Computed values

Crystal  Symmetry  System  Method  Remark  Result  experiment
MgMnSeTe  Pm  Ga substituting for Mn, 1 in 8  RPBE  doubtful: the moment doesn't fit the electron count, so bands are partly filled on this k-mesh  net spin magnetization integrated over the cell 5.029 Bohr magnetons; largest single-site spin moment (m_max) 4.474 Bohr magnetons  -
ordered Sn0.25Ge0.125Si0.625  Cm  neutral tin monovacancy (site 3 of 4), 48-atom cell, μi = μi(pure element)  DFT-PBE  doubtful: it includes the strain energy of another functional's geometry  formation energy E_f 1.84 eV  -
ordered Sn0.5Ge0.5S0.5Se0.5  R3m  -  r²SCAN+rVV10  -  conduction-band effective mass 0.30 mₑ  -
SnGe2Te2Se  P1  -  DFT-PBEsol  -  calculated energy gap 0.27 eV  -
wurtzite boron nitride  -  (10-10)-oriented surface, 8.8-Å-thick slab  HSE06@PBE  -  calculated minimum direct band gap 6.223 eV  BN (hexagonal (h-BN), P63/mmc): smallest direct gap = 6.45 eV (film, doped, 300 K, photocurrent excitation spectroscopy)
Li2PdIn  F-43m  neutral lithium on the palladium site, 32-atom supercell  DFT-PBE  -  electronic density of states near the Fermi level (within about 0.4 eV) 0.373 states/eV per atom  -
ordered HgAl1.5In0.5Se4  C2  -  PET-OMAD-S (machine-learned potential)  -  formation energy from the elements -0.61 eV per atom  -
B3AlN4  P3m1  (11-20)-oriented surface, 5.4-Å-thick slab  HSE06@PBE  -  calculated minimum direct band gap 3.892 eV  -
TaNbO5  Cm  (010)-oriented surface, 9.6-Å-thick slab  DFT-r2SCAN  -  electron affinity (EA) 4.03 eV  -
AgAl6  C2/m  Zn substituting for Ag, 1 in 4  DFT-PBEsol  doubtful  substitution energy 0.06 eV  -
NiZnAl4  I422  (100)-oriented surface, 6.0-Å-thick slab  DFT-r2SCAN  -  γ_surf 1.14 J/m^2  -
Hf2CoAuSn2  R3m  (11-20) surface, 4.4 Å film  DFT (LDA)  -  calculated minimum direct band gap 0.193 eV  -